{"compound": "BiGeSbTe4", "space_group": "No. 160", "method": "DFT (LDA)", "minimum optical phonon frequency ω_min at the Γ point (imaginary modes negative) [cm⁻¹]": 42.03}
{"compound": "sodium hexabromorhenate", "system": "ultrathin sheet", "method": "DFT-PBEsol", "average nearest-neighbor distance ⟨d_NN⟩ [Å]": 2.608, "thickness t measured between outermost atomic centres [Å]": 2.965, "a-axis length [Å]": 7.075, "mean shortest distance from Br to any other atom [Å]": 2.513}
{"compound": "TaNbC2", "space_group": "Pmma", "system": "Pb substituting for Nb, 1 in 8", "method": "RPBE", "electronic density of states near the Fermi level (within about 0.4 eV) [states/eV per atom]": 0.404}
{"compound": "Al2BInSb4(11-20) surface", "space_group": "No. 160", "system": "10.5 Å thick film", "method": "SevenNet-0 (machine-learned potential)", "surface energy σ [J/m²]": 0.19}
{"compound": "Ni4AuCuSn2", "space_group": "R-3m", "system": "Li substituting for Ni (next to 3 Au, 1 Cu, 6 Ni and 4 Sn), 1 in 16", "method": "DFT-PBEsol", "electronic density of states near the Fermi level (within about 0.4 eV) [states/eV per atom]": 0.508}
{"compound": "C2HfTi(10-10) surface", "space_group": "No. 166", "system": "3.6 Å thick film", "method": "DFT-PBEsol", "ionization energy [eV]": 3.89}
{"compound": "carbon", "space_group": "No. 166", "system": "point defect Sb_{C}, +0.5% (111) epitaxial strain, dopant fraction 1/32", "method": "DFT-PBEsol", "substitutional energy [eV]": 14.98}
{"compound": "Hf2ZrTiS8", "space_group": "P2/m", "method": "r2SCAN+D3(BJ)", "atomic volume [Å³/atom]": 21.7}
{"compound": "CaMnCoP2", "space_group": "I-4m2", "system": "(100) surface, 7.6 Å film", "method": "PW91", "remark": "doubtful", "E_vac − E_F [eV]": 4.14}
{"compound": "gallium arsenide(110) surface", "system": "18.3 Å thick film", "method": "DFT-PBE", "electron affinity [eV]": 4.24, "experiment": "electron affinity = 4.07 eV (single crystal, (110) face, photoelectric threshold minus gap)"}
{"compound": "face-centered cubic cobalt", "method": "DFT (r2SCAN)", "electronic density of states near the Fermi level (within about 0.4 eV) [states/eV per atom]": 0.704, "spin polarisation near the Fermi level [%]": -66.33, "modulus of rigidity (Hill average) [GPa]": 108.8, "E_VRH [GPa]": 279.4, "C11 [GPa]": 288.8, "C12 [GPa]": 179.1, "experiment": "Young's modulus = 199.7 GPa (β (fcc), 298 K), C11 = 225 GPa (298 K), C12 = 160 GPa (298 K); Co (P63/mmc): shear modulus = 79 GPa"}
{"compound": "AlCu(100) surface", "space_group": "No. 12", "system": "12.9 Å thick film", "method": "DFT (LDA)", "E_vac − E_F [eV]": 4.68}